## cubic CdSc$_2$O$_4$ in Fd-3m
TPSS results
average electron effective mass: 0.36 mₑ

## trigonal LaLuSc$_2$O$_6$ in P-3m1, +1% biaxial strain parallel to (0001)
PBE results
average electron effective mass: 0.99 mₑ

## monoclinic NaLiIr$_2$O$_4$ in P2/m
PBE results
average electron effective mass: 1.21 mₑ

## sphalerite-type CdSe, (001) in-plane biaxial strain of +2%, no out-of-plane cell relaxation
PBEsol results
average electron effective mass: 0.04 mₑ
experiment: CdSe (F-43m): electron mass 0.119 m_e (film, doped, 10.5 nm, 4.2 K, cyclotron resonance)

## GaIn3O6 in R3
r²SCAN results
average electron effective mass: 0.20 mₑ

## monoclinic HfZr$_2$O$_6$ in C2, uniaxial strain ∥ [001]: -3%
PW91 results
average electron effective mass: 0.65 mₑ

## monoclinic Sc$_2$AlGaO$_6$ in Cm
optB88-vdW results
average electron effective mass: 0.56 mₑ

## orthorhombic ScGaAlN$_3$ in Imm2
PBEsol results
average electron effective mass: 0.49 mₑ